Calculated properties

According to vdW-DF2, BSi₂Sb [I4̄2d] (at the lattice parameters of BSi₂As) has a mean density of states in a window of roughly ±0.2 eV centred on EF of 0.040 states/eV per atom.
According to r²SCAN+D3(BJ), PdCa₂O₄ [Cmmm] has a heat of formation of -2.17 eV/atom.
At the HSE06 hybrid DFT level, yttrium tantalate (YTaO₄) [C2/m] (remark: doubtful: it includes the strain energy of another functional's geometry) shows a heat of formation of -3.38 eV/atom. In experiments on YTaO4 (M' monoclinic, P2/c), the formation enthalpy is -2067 kJ/mol (powder, 298 K, oxide melt solution calorimetry with literature oxide enthalpies).
According to PBEsol+D3(BJ), Zn₂MgSb₂ [P3̄m1] has a V/N of 21.9 Å^3/atom.
According to HISS, Ag₄Pt₅ [I4/mmm] has a mean density of states in a window of roughly ±0.4 eV centred on EF of 0.342 states/eV per atom.
At the HSE06+D3 level, tetragonal CHN (at 6 gigapascals) (remark: without LO-TO splitting) shows a maximum zone-center phonon frequency (no LO-TO splitting) of 3172 cm⁻¹.
At the HISS level, VMgO₃ [Cmcm] (-0.8% biaxial strain parallel to (100)) shows a V/N of 13.5 Å^3/atom. Experimentally, unstrained VMgO3 (Cmmm) has a volume of 13.88 Å³/atom (diffraction).
At the GW (G0W0@r²SCAN) level, SrSb₂SnO₆ [R3] shows a theoretical bandgap of 4.59 eV.
At the r2SCAN meta-GGA level, RbAs [Cmcm] shows a density ρ of 3.772 g/cc, a mean NN distance of 3.060 Å, a unit cell dimension a of 5.369 Å, a lattice constant b of 12.21 Å, a c-axis lattice parameter of 4.309 Å and a Rb-site bond length averaged over the 15 nearest neighbours of 3.963 Å.
According to WC, AgCuLa₂Mg₂P₄ [Cm] (remark: doubtful: it includes the strain energy of another functional's geometry) has a heat of formation of -0.89 eV/atom.
According to Stillinger-Weber (force field), Hg₄CdSSeTe₃ [Cm] has a V/N of 30.6 Å^3/atom.
At the r2SCAN meta-GGA level, ZnAuZrHf [P4mm] shows a V/N of 18.9 Å^3/atom.
At the DFT (PBEsol) level, VZrTaN₃ [P3] (at the lattice parameters of TaNbVN₃) shows an electrical resistivity at 300 K of 36.6 μΩ·cm.
According to PET-OMat-S+D3(BJ) (machine-learned potential), Ga₂NAs [P3m1] has a lowest Γ-point phonon frequency excluding acoustic modes (imaginary reported as negative) of 46.49 cm⁻¹.
According to DFT (PBEsol), InAlGa2P3As [Pm] has a heat of formation of -0.37 eV/atom.
According to vdW-DF3-opt2, Ni₂TaAs₂ [P3̄m1] (at the lattice parameters of HfNi₂As₂) has a mean density of states in a window of roughly ±0.2 eV centred on EF of 0.493 states/eV per atom.
According to HSE06 hybrid DFT, GaIn₄N₅ [R3m] (remark: doubtful: it includes the strain energy of another functional's geometry) has a heat of formation of 0.01 eV/atom.
At the PET-OMat-S (machine-learned potential) level, Nb₂Ge₃ [I4/mmm] shows a Hill shear modulus of 60.75 GPa, a Hill-averaged Young's modulus of 158.1 GPa, an elastic stiffness coefficient c11 of 178.6 GPa, an elastic stiffness coefficient c12 of 101.5 GPa, an elastic stiffness coefficient c13 of 102.2 GPa and an elastic stiffness coefficient c33 of 235.2 GPa.
According to HSE06 hybrid DFT, B₃N₂As [I4̄m2] (uniaxial strain ∥ [110]: +0.75%) has a theoretical smallest direct gap of 1.991 eV.
According to HSE06 hybrid DFT, Al₄InP₃As₂ [R3m] (at 4.5 gigapascals) has a theoretical bandgap of 1.71 eV.
At the evGW0@PBEsol level, TiAl₂MgO₆ [R3] (ε = -3.6% along [0001], all other strain components zero) shows a theoretical bandgap of 6.54 eV.
At the optB86b-vdW level, Ga₆SbAs₅ [Cm] (remark: doubtful: it includes the strain energy of another functional's geometry) shows a heat of formation of -0.15 eV/atom.
According to DFT (PBEsol), KNaSbH [P3m1] has an elastic Debye temperature θD of 175.8 K.
According to SCAN+rVV10, Ru2Rh4In5Ga [I4mm] has a mean density of states in a window of roughly ±0.4 eV centred on EF of 0.376 states/eV per atom.
According to HSE06 hybrid DFT, Sc₂CuLiTe₄ [I4̄2m] has a V/N of 32.1 Å^3/atom.
At the PET-MAD-S 1.6 (machine-learned potential) level, MgPb₄S₅ [R3̄m] shows a lowest Γ-point phonon frequency excluding acoustic modes (imaginary reported as negative) of 32.16 cm⁻¹.
At the PET-OMat-S (machine-learned potential) level, PbSrSe₂ [P4/mmm] shows a bulk modulus B0 of 42 GPa.
At the HSE06 hybrid DFT level, GaIrGe [F4̄3m] (at the lattice parameters of CoGaGe) shows a lowest Γ-point phonon frequency excluding acoustic modes (imaginary reported as negative) of 242.2 cm⁻¹.
At the DFT (PBEsol) level, ZnNiPtLa [R3m] shows a V/N of 19.0 Å^3/atom.
At the r2SCAN meta-GGA level, SnGe₂SiO₈ [C2/m] (remark: without LO-TO splitting) shows a maximum zone-center phonon frequency (no LO-TO splitting) of 850 cm⁻¹.
At the revM11 level, aluminum monoxycarbide (Al₂CO) [P4̄m2] (+1.5% biaxial strain parallel to (001)) shows a theoretical bandgap of 7.43 eV.
At the r²SCANh level, NbTaSr₂F₁₄ [Pm] (+1.5% biaxial strain parallel to (001)) shows a theoretical bandgap of 6.50 eV.